Simulation summary

[EAM (force field)] Co-Ag-Al compound Co2Ag5Al in P4mm: mean atomic volume = 16 Å^3/atom
[r2SCAN] Rb2Li2PbO4 in C2/m, (010) surface, 3.4 Å film: ionization potential (IP) = 4.0 eV
[BEEF-vdW] Ta-Re-W compound Ta2Re4W in C2/m (remark: doubtful: it includes the strain energy of another functional's geometry): Ta2W5–Ta2Re5 mixing energy (C2/m endmembers as reference) = -30.85 meV atom⁻¹
[RS-DDH] Sr2SnO4 (strontium tin oxide) in P42/ncm, K substitutional on Sr (K_{Sr}), 1 out of 8: theoretical largest energy gap near the Fermi level = 4.170 eV, net spin magnetic moment per cell = 1 μB, max. atomic spin moment m_s = 0.261 μB; vs experiment: undoped Sr2SnO4 (Cmce): optical gap 4.6 eV (roughly, at an unstated temperature, by optical absorption)
[MACE-MPA-0 (machine-learned potential)] Mg2Pd2Ga3 in C2/m: wavenumber of the lowest-lying optical phonon at the Brillouin zone centre (negative if imaginary) = 58.14 cm⁻¹
[PBEsol] (110) zircon-type HoAsO4 surface, slab thickness = 5.0 Å: surface energy σ = 0.7 J/m^2
[r²SCAN+SOC] Ti-Pt-Cu-Al compound Ti2PtCuAl2 in P-6m2, (11-20)-oriented surface, slab thickness = 4.3 Å: N(E) within ~0.2 eV of E_F = 1.280 states/eV per atom
[LDA] cubic Laves phase NbCr2, Cd substitutional on Cr (Cd_{Cr}), 1 out of 16: N(E) within ~0.4 eV of E_F = 1.038 states/eV per atom